We ran PBEsol+D3 on the (11-20) surface of Ga2AlP2As (P3m1) (7.9 Å film) and found that its EA is 4.10 eV.
We ran HSE06@PBE on a sheet of Bi2Sb2Se3Te3 (remark: doubtful) and found that its EA is 4.78 eV.
We ran PBE+D3(BJ) on the rock-salt aluminum nitride(110) surface (film thickness 5.7 Å) and found that its EA is 3.79 eV. When AlN (phase not stated) is measured, the electron affinity is 1.9 eV (clean surface, approximate).
When the tetragonal copper indium telluride(110) surface (I-42d) (film thickness 6.7 Å) is calculated with DFT-r2SCAN, the EA is 4.35 eV.
We ran HSE06@PBE on the trigonal InAl2P2As(11-20) surface (P3m1) (film thickness 4.0 Å) and found that its EA is 3.42 eV.
We ran DFT-PBE on the ferroelectric orthorhombic hafnium oxide(100) surface (film thickness 10.5 Å) and found that its EA is 2.81 eV. Experimentally, HfO2 (phase not stated) has an electron affinity of 2.7 eV.
When a 2D sheet of TaVMoO8 is calculated with PW91 (remark: doubtful), the EA is 7.46 eV.
When the rhombohedral MgCd3ZnTe5(11-20) surface (R3m) (film thickness 6.8 Å) is calculated with DFT-PBEsol, the EA is 3.63 eV.
We ran DFT-r2SCAN on the (11-20) surface of Mg3ZnO4 (R-3m) (6.0 Å film) and found that its EA is 2.93 eV.
When the CuPt-ordered GaAlAs2(11-20) surface (film thickness 6.0 Å) is calculated with r2SCAN+rVV10, the EA is 4.90 eV.
When the ZB indium phosphide(110) surface (film thickness 12.5 Å) is calculated with PBE+D3(BJ), the EA is 3.87 eV. Experiment gives the (110) surface of InP (F-43m) an electron affinity of 4.4 eV ((110) face, derived from the photoelectric threshold).
When a (11-20) surface slab of In2GaAs3 (thickness ≈ 11 Å, indexed as {110} in the underlying cubic cell) is calculated with DFT-PBE, the EA is 4.21 eV.
When a sheet of Hf2ZrSe6 (C2/m) (1 layer) is calculated with rev-vdW-DF2, the EA is 5.26 eV.
We ran SCAN on the (001) surface of B-Ta2O5 (C2/c) (13.4 Å film) and found that its EA is 5.57 eV. Experiment gives Ta2O5 (phase not stated) an electron affinity of 3.3 eV.
When the orthorhombic In3Ga2P3As2(100) surface (Imm2) (film thickness 8.3 Å) is calculated with DFT-PBE, the EA is 3.98 eV.
When a 2D sheet of monoclinic SnPt2Se6 (C2/m) (2-layer stack) is calculated with PBE+D3(BJ), the EA is 4.66 eV.
We ran SCAN on the orthorhombic SnGeN2(010) surface (Ima2) (film thickness 7.7 Å) and found that its EA is 3.41 eV.
We ran SCAN on a sheet of PbSiCTe (remark: doubtful) and found that its EA is 3.66 eV.
We ran PBE+D3(BJ) on a 2D sheet of monoclinic Sb4SSeTe4 (C2/m) (2-layer stack) and found that its EA is 4.31 eV.
When the (11-20) surface of PbSnSSe (R3m) (8.5 Å film) is calculated with DFT-HSE06, the EA is 3.29 eV.
We ran r2SCAN+rVV10 on a 2D sheet of trigonal HfSSe (P3m1) (3-layer stack) and found that its EA is 5.13 eV.
We ran DFT-PBEsol on the diamond cubic silicon(110) surface (Fd-3m) (5.8-Å-thick slab passivated with hydrogen) and found that its EA is 3.45 eV.
When the rhombohedral silver bismuth sulfide(11-20) surface (R-3m) (film thickness 4.0 Å) is calculated with DFT (LDA), the EA is 3.71 eV.
When the trigonal Zn3SSe2(11-20) surface (P3m1) (film thickness 6.0 Å) is calculated with PBE+D4, the EA is 3.74 eV.
When a 2D sheet of 2H-WSSe (P63mc) (1L) is calculated with DFT-HSE06 (remark: doubtful), the EA is 3.27 eV.
When the tetragonal germanium dioxide(100) surface (film thickness 11.2 Å) is calculated with HSE06@PBE, the EA is 6.27 eV.
When the orthorhombic Sc2AlN3(100) surface (Cmc21) (film thickness 5.3 Å) is calculated with PW91, the EA is 2.08 eV.
We ran LAK on the monoclinic MgCdZn2Te4(010) surface (Cm) (film thickness 4.4 Å) and found that its EA is 2.87 eV.
When a 2D sheet of molybdenum trioxide-II (1L) is calculated with DFT (LDA), the EA is 7.24 eV. In experiments on MoO3 (Pnma), the electron affinity is 6.4 eV.
We ran PBE+D3(BJ) on the rhombohedral HgZnS2(11-20) surface (R3m) (film thickness 8.1 Å) and found that its EA is 4.57 eV.
We ran DFT (LDA) on the tetragonal SnSi5(100) surface (I-4m2) (4.0-Å-thick slab passivated with hydrogen) and found that its EA is 3.36 eV.
We ran PBE+rVV10L on a 2D sheet of rhombohedral Ga2SeS (R3m) (4-layer stack) (remark: doubtful) and found that its EA is 4.72 eV.